Computed values

With MACE-MPA-0 (machine-learned potential), we obtain for AlScLuYO₆ (space group R3) an elastic constant C44 of 77.13 GPa, a Poisson's ratio (Hill average) of 0.301, a longitudinal speed of sound in a polycrystal of 6.797 km/s, a transverse speed of sound in a polycrystal of 3.629 km/s and an elastic Debye temperature of 523.8 K.
Calculations on CuPt-ordered In2PAs (space group R3m) with MACE-MPA-0 (machine-learned potential) (remark: without LO-TO splitting) yield a highest zone-center phonon of 290 cm-1.
Calculations on Ga₂NP (space group P3m1) (-4.5% biaxial strain in the (0001) plane, other dimensions held) with DFT (r2SCAN) yield a theoretical band gap of 0.0 eV.
As measured, unstrained TiN (rock salt (B1), Fm-3m) has a bulk modulus of 288 GPa. Calculations on titanium nitride (on the lattice of ZrN) with optB88-vdW yield a bulk modulus of 83 GPa.
With r2SCAN+D4, we obtain for CaRbBr₂I (space group Pmma) a volume of 39 Å³/atom.
With r2SCAN+rVV10, we obtain for ordered Hf₀.₅Ti₀.₅Ge (space group Cmmm) (remark: doubtful: it includes the strain energy of another functional's geometry) a formation energy of -0.5 eV/atom.
With DFT (r2SCAN), we obtain for SnSi4C (space group P3m1) (-1.6% biaxial strain in the (0001) plane) a lattice constant a of 3.662 Å, a lattice constant c of 9.463 Å, a density of 3.672 g/cm³, a mean distance to the nearest neighbour of 2.180 Å, a shortest distance from Si to its first shell of neighbours of 1.911 Å and a longest distance from Si to its first shell of neighbours of 2.562 Å.
Calculations on ZrNiP₂ (space group P4/nmm) with SevenNet-0 (machine-learned potential) yield an elastic constant C11 of 218.4 GPa, an elastic constant C12 of 114.6 GPa, an elastic constant C13 of 119.8 GPa, an elastic constant C33 of 216.2 GPa and an elastic constant C44 of -9.04 GPa.
With DFT-PBEsol, we obtain for ScAl3O6 (space group R3) (-0.5% biaxial strain in the (0001) plane) an energy relative to the unstrained cell of 0.847 meV/atom and a mean in-plane stress, positive in tension of -2.593 GPa.
In the lab, LaLuO3 (Pnma) shows an optical gap of 5.6 eV (at an unstated temperature, on a single crystal). With PBE0@PBE, we obtain for orthorhombic lanthanum lutetium oxide (+1% uniaxial strain along [001]) a theoretical smallest direct gap of 8.232 eV.
With DFT (LDA), we obtain for Cr3B4 (space group Immm) (+2% biaxial strain in the (001) plane) a density of states within about 0.2 eV of the Fermi level of 0.684 states/eV per atom, an energy relative to the unstrained cell of 12.98 meV/atom and a mean in-plane stress, positive in tension of 13.00 GPa.
With PW91, we obtain for Ba2AlNbSe6 (space group P4/mmm) a density of states within about 0.2 eV of the Fermi level of 0.315 states/eV per atom.
Experiment gives PbTiO3 (P4mm) a volume of 12.67 Å³/atom (158 K, diffraction). With DFT-PBE, we obtain for cubic lead titanate a volume of 12 Å³/atom.
With r2SCAN+SOC, we obtain for Al₂PBi (space group R-3m) a density of states at the Fermi level of 0.381 states/eV per atom and a mean Fermi velocity of 9.293 10⁵ m/s.
Calculations on AgInO (space group P4/mmm) with SevenNet-0 (machine-learned potential) (remark: doubtful: it relaxed to a cell whose proportions differ from the given one's by over 8%) yield a volume of 17 Å³/atom.
Calculations on half-Heusler CoTiAs (at 10 GPa) with DFT-PBEsol yield a lattice constant a of 5.447 Å, a density of 7.468 g/cm³, a mean distance to the nearest neighbour of 2.359 Å, a shortest distance from Co to its first shell of neighbours of 2.359 Å, a longest distance from Co to its first shell of neighbours of 2.359 Å and a change in volume of -4.823 %.